Pb2V2O5(SeO3)2 (P-1): theory against experiment

Density. Calculations give 5.88 g/cm³ with r2SCAN. Measurements give 5.914 g/cm³ (triclinic, from X-ray cell).

Volume. Calculations give 13.87 Å³/atom with vdW-DF-cx, 15.22 Å³/atom with BEEF-vdW, 14.88 Å³/atom with PBE, 14.12 Å³/atom with r2SCAN, 14.44 Å³/atom with HSE06, 13.7 Å³/atom with HSEsol, 13.86 Å³/atom with r2SCAN+D3, 13.7 Å³/atom with HSE06+D3, 14.41 Å³/atom with rVV10, 13.16 Å³/atom with LDA, 13.77 Å³/atom with r2SCAN+rVV10, 13.85 Å³/atom with PBEsol, 14.23 Å³/atom with AM05 and 14.4 Å³/atom with PBE0. Experiment gives 14.04 Å³/atom (293 K, diffraction).